MACE-MPA-0+D3(BJ) (machine-learned potential) predicts that cinnabar-type HgSe in P3221 (+3% biaxial strain in the (11-20) plane) (remark: without LO-TO splitting) has a highest phonon wavenumber at q = 0 (without LO–TO splitting) of 206 cm^-1. Experimentally, unstrained HgSe (F-43m) has a highest zone-centre phonon of 133 cm⁻¹ (90 K, Raman scattering).
r²SCAN predicts that BaSrAu₂ in P4/mmm, #123 has a formation energy per atom of -0.76 eV per atom.
r2SCAN+rVV10 predicts that CaGeI₄ in C2/m, #12 has a volume per atom of 37.9 Å³/atom.
PBEsol+DMFT predicts that NiAl in P63/mmc has a largest long-lived d-shell local moment in the paramagnetic state of 0.005 μ_B, a largest instantaneous d-shell magnetic moment of 0.939 μ_B and an effective mass enhancement of 1.112.
LDA gives cubic cadmium(II) selenide in F4̄3m, #216 a conduction-band effective mass of 0.04 m₀. As measured, CdSe (F-43m) has an electron mass of 0.119 m_e (film, doped, 10.5 nm, 4.2 K, cyclotron resonance).
GGA-PBEsol gives Mg2Hf5Zr3Zn2 in Imm2 a longitudinal acoustic velocity (polycrystalline average) of 3.980 km/s, a polycrystalline transverse sound velocity of 2.154 km/s and a Debye temperature from elastic constants of 260.5 K.
GGA-PBEsol gives Na2AuBi in Cmcm (remark: without LO-TO splitting) a highest phonon wavenumber at q = 0 (without LO–TO splitting) of 184 cm^-1.
HSE06 gives MgZn3S2Te2 in C2 a volume per atom of 25.0 Å³/atom.
HSE06 predicts that Sc₂CuPdAl₂ in C2/m, #12 has a calculated Eg of 0.00 eV.
revTPSS predicts that Ca₆ZrSe₈ in Fm3̄m, #225 has a calculated minimum direct band gap of 1.752 eV.
r²SCAN gives GeSi₇C₂ in R3m, #160 a bulk modulus B of 110 GPa.
r2SCAN+D3(BJ) predicts that Li₂TeIBr₅ in Cm, #8 (-2% axial strain in the [100] direction) (remark: without LO-TO splitting) has a highest phonon wavenumber at q = 0 (without LO–TO splitting) of 274 cm^-1.
GLLB-SC predicts that Ba₂CdS₃ in Immm, #71 (remark: doubtful) has a directionally averaged hole effective mass (harmonic mean) of 0.933 m₀.
LDA gives CaRhCoP₂ in I4̄m2, #119 a net spin moment of 0.13 Bohr magnetons per atom.
GGA-PBEsol gives Ta₄Au in Fmmm, #69 ((010) biaxial strain, ε = -2%) a volume per atom of 17.1 Å³/atom.
rev-vdW-DF2 predicts that tetragonal germanium disulphide in I4̄2d, #122 has a calculated minimum direct band gap of 2.330 eV.